First-principles data

1. LiMnTiO4 [C2/c, No. 15]: r2SCAN+U total magnetic moment per atom 0.00 μ_B/atom
2. RbLiMoO4 [Cc, No. 9]: Meep, on r2SCAN with the gap of HSE06 metalens zone efficiency at 532 nm 14.4 %
3. Na2DyCl5 [Pnma]: HSE06 hybrid DFT (remark: 4f levels left out) calculated minimum direct band gap 6.08 eV, calculated E_gap with SO coupling 6.05 eV
4. Hf2TiC3 [P-3m1, No. 164]: r2SCAN meta-GGA electrical resistivity due to phonon scattering at 300 K in the direction of highest conductivity, calculated with r²SCAN 13.38 uOhm cm
5. GeSbTe3 [R-3]: vdW-DF-cx V/N 31.5 Å3/atom
6. VO2 [C2]: HSE06 hybrid DFT (remark: the magnetic order is undecided) maximum local magnetic moment 0.76 Bohr magnetons, μ_0M_s 0.34 T, FM stabilisation energy against the most favourable competing order 1 meV per magnetic atom
7. Ca4Au5Ge3 [Cm]: r2SCAN+rVV10 total magnetic moment per atom 0.00 μ_B/atom
8. Ba2CaUO6 [P2_1/c, No. 14], temperature: 300: HSE06 hybrid DFT c-axis lattice thermal conductivity at 300 K from the Boltzmann transport equation with HSE06 1.80 W/(m K)
9. Sc2SnTe4 [C2/m, No. 12]: vdW-DF3-opt2 volumetric mass density 5.40 g/cm³, E_hull (compound itself excluded from the hull) 46 meV per atom, density of states at the Fermi energy 0.05 per eV per atom
10. Li2HgGeO4 [I-42m, No. 121]: r2SCAN meta-GGA V/N 11.8 Å3/atom
11. Sb2AsS2 [C2/m]: strained cells' levels (r2SCAN, without spin-orbit coupling) electron DP constant 4.9 eV
12. Y6Pt2C [C2/m], temperature: 300: Boltzmann equation in PET-OMat, on a structure that the potential relaxed and DFT didn't (remark: without scattering by electrons or spins; metallic, and in good metals electrons carry most of the heat; the lattice part leaves out scattering by electrons, so may be too high) MLIP-based phonon thermal conductivity in the b direction at 300 K from Boltzmann transport theory 1.80 W/(m K), phonon thermal conductivity along the c axis at 300 K from the BTE with an ML potential 1.24 W/(m K)
13. Gd2Ni2Cl [P-6m2, No. 187]: r2SCAN+rVV10 shear modulus μ 17 GPa, Young's modulus 47 GPa
14. Sr2LaAgF8 [I4/mmm, No. 139]: r2SCAN meta-GGA lattice thermal conductivity along the a axis at 300 K from the Boltzmann transport equation with r2SCAN 2.43 W/(m K), lattice thermal cond. κ_latt ∥ b (T = 300 K, r2SCAN, Boltzmann eq.) 2.43 W/(m K), κph ∥ c (300 K, BTE, r2SCAN) 2.55 W/(m K), phonon mean-free-path at a normalised accumulated thermal conductivity of 0.5 at 300 K (Peierls–Boltzmann equation, r²SCAN) 23.5 nm, isotope-pure κph at T = 300 K, averaged over directions (BTE, r2SCAN) 2.47 W/(m K), four-phonon scattering rate of heat-carrying phonons normalized to their total rate at 300 K (Boltzmann equation, r2SCAN functional) 17.0 %
15. Pt7CdSi2 [I4/mmm, No. 139]: r2SCAN meta-GGA bulk elastic modulus 217 GPa
16. BaNb2O6 [Pbam, No. 55]: r2SCAN meta-GGA volumetric mass density 5.57 g/cm³, E_hull (compound itself excluded from the hull) -51 meV per atom, cohesive energy per atom 6.67 eV per atom; vs lab value: BaNb2O6 (orthorhombic): density 5.44 g/cm³ (298 K)
17. LiOH(001) slab [P4/nmm, No. 129]: r2SCAN+rVV10 surface energy 0.17 J/m2
18. Ca2Mg2As2O [C2/m, No. 12]: r2SCAN meta-GGA total magnetic moment per atom 0.00 μ_B/atom
19. CrNi6Sn [P4/mmm]: r2SCAN meta-GGA calculated E_gap 0.00 eV
20. monazite-type BiPO4 [P2_1/c, No. 14]: Boltzmann equation in r2SCAN fraction of the phonon thermal conductivity carried by interband tunneling at 300 K (r2SCAN BTE) 28.66 %, r2SCAN Boltzmann-transport lattice thermal conductivity anisotropy (highest/lowest direction) at 300 K 1.44, lattice contribution to the thermal conductivity along the least conducting axis at 300 K, calculated by solving the BTE with the r²SCAN functional 1.25 W/(m K), mean relative phonon linewidth at 300 K (BTE, r2SCAN) 4.29 %, r²SCAN-calculated mean κph at 300 K 1.47 W/(m K)
21. Bi4ZnO9 [P2/c, No. 13]: HSE06 hybrid DFT total magnetic moment per atom 0.00 μ_B/atom
22. MgBeSn2As4 [I-4, No. 82]: perturbation theory (r2SCAN) high-frequency dielectric constant ε∞ used in the AMSET calculation 11.0
23. Li3RuO4 [P2/c, No. 13]: time-dependent r2SCAN main EELS peak energy (TDDFT) 23.9 eV
24. LuSe2 [C2/m, No. 12]: r2SCAN meta-GGA volumetric mass density 6.82 g/cm³, E_hull (compound itself excluded from the hull) 62 meV per atom, cohesive energy per atom 4.81 eV per atom
25. Cs2(O2)Br [C2/m], (110) surface: r2SCAN+rVV10 surface energy 0.22 J/m2
26. MgAl2S4 [Pnma]: HSE06 hybrid DFT calculated E_gap 4.05 eV; vs lab value: optical gap 4.33 eV (at 13 K, by optical absorption, on a single crystal)
27. BaMgF4 [Cmc2_1, No. 36]: DD-r2SCANH with spin-orbit coupling calculated E_gap 12.59 eV; vs lab value: optical gap 9.5 eV (absorption onset from transmission and excitation spectra)
28. CsCuZrSe3 [Cmcm, No. 63]: HSE06 hybrid DFT HSE06 maximum zone-center phonon frequency without the non-analytical term correction 235 1/cm, Raman scattering efficiency of the strongest peak in the 150–450 cm⁻¹ range (HSE06) 761.2 10⁻⁹ per cm and steradian, total Raman dS/dΩ (HSE06, non-LO modes, 150–450 cm⁻¹) 1094.5 10⁻⁹ per cm and steradian, Raman area ratio A_peak/A_total (strongest peak within 150–450 cm⁻¹ over full spectrum, HSE06) 40 %, wavenumber of the most intense Raman band in the 150–450 cm⁻¹ region at the HSE06 level 164 1/cm
29. Dy(CN2)F [Cmcm, No. 63]: r2SCAN+rVV10 volumetric mass density 6.39 g/cm³, E_hull (compound itself excluded from the hull) 11 meV per atom
30. CoPd3 [Pm-3m], (111) surface: r2SCAN meta-GGA work function 4.93 eV
31. CaNb4O10 [P1, No. 1]: r2SCAN meta-GGA volumetric mass density 5.13 g/cm³, E_hull (compound itself excluded from the hull) 104 meV per atom, cohesive energy per atom 6.62 eV per atom
32. Ti3GeN2 [P6_3/mmc, No. 194]: r2SCAN, from the Fermi surface average Drude plasma frequency 3.60 eV